First-principles data

Rb(AsF3)(BF4) (R3) | HSE06 | calculated E_g: 8.07 eV
monoclinic RbSbSeS (Cc) | HSE06 | calculated E_g: 2.19 eV
cubic Th3InN (Pm-3m) | r²SCAN | calculated E_g: 0.00 eV
cubic Ba3Ga2O5Cl2 (I2_13) | HSE06 | calculated E_g: 5.18 eV
hexagonal CaLuPd (P-62m) | PBE | calculated E_g: 0.00 eV
orthorhombic SrPdAsP (Amm2) | r2SCAN+rVV10 | calculated E_g: 0.00 eV
trigonal BeGa2O4 (P-3m1) | HSE06 | calculated E_g: 5.04 eV
orthorhombic LiPbInSe3 (Cmcm) | HSE06 | calculated E_g: 1.74 eV
orthorhombic AgHgSBr (Pmma) | r2SCAN+rVV10 | calculated E_g: 1.60 eV
CuZn2GaTe4 (I-4) | HSE06 | calculated E_g: 1.46 eV
tetragonal Mn2Co2C (P4/mmm) | PBE | calculated E_g: 0.00 eV
rhombohedral ScZrMoTc3 (R3m) | r²SCAN | calculated E_g: 0.00 eV
triclinic HgC2O2F3 (P-1) | HSE06 | calculated E_g: 4.92 eV
trigonal GaTeI (P-3m1) | HSE06 | calculated E_g: 1.60 eV
trigonal Rb2TlI3 (P-3m1) | DD-RSH-CAM with spin-orbit coupling | calculated E_g: 4.89 eV
tetragonal K2HgTe2 (I4/mmm) | DD-r2SCANH with spin-orbit coupling | calculated E_g: 2.80 eV
monoclinic ordered Cs0.5Li1.5S (C2/m) | HSE06 | calculated E_g: 4.30 eV
rhombohedral ScRh3B2 (R-3m) | r²SCAN | calculated E_g: 0.00 eV
HfGeO4 (I41/a) | HSE06 | calculated E_g: 6.25 eV
orthorhombic K2BiH (Cmcm) | G0W0 with spin-orbit coupling | calculated E_g: 1.66 eV
trigonal GaSbSe (P3m1), start: r²SCAN | GW (G0W0@r2SCAN) | calculated E_g: 0.50 eV
monoclinic InTiTaO6 (P2_1/c) | evGW0 | calculated E_g: 5.59 eV
BS2 (P21/c) | HSE06 | calculated E_g: 3.42 eV
tetragonal Cu2SiSe4 (I-42m) | r²SCAN | calculated E_g: 0.00 eV
orthorhombic ZrSb (Cmcm) | r²SCAN | calculated E_g: 0.00 eV
trigonal ordered NaNbTe0.5S1.5 (P3m1) | HSE06 | calculated E_g: 0.86 eV
orthorhombic AgBiCdSe3 (Imm2) | HSE06 | calculated E_g: 0.62 eV
rhombohedral Ca2RhH7 (R-3m) | DD-r2SCANH with spin-orbit coupling | calculated E_g: 5.64 eV
tetragonal ScNb4C5 (I4/mmm) | r²SCAN | calculated E_g: 0.00 eV
triclinic LiCa3NbN4 (P-1) | HSE06 | calculated E_g: 3.14 eV
monoclinic KAlTe2 (C2/c) | DD-RSH-CAM with spin-orbit coupling | calculated E_g: 3.39 eV
trigonal MoSeS (molybdenum sulfide selenide) (P3m1) | vdW-DF3-opt2 | calculated E_g: 0.00 eV [experimental value: MoSeS (Janus 1H monolayer, P3m1): optical gap = 1.75 eV (monolayer, 77 K, photoluminescence)]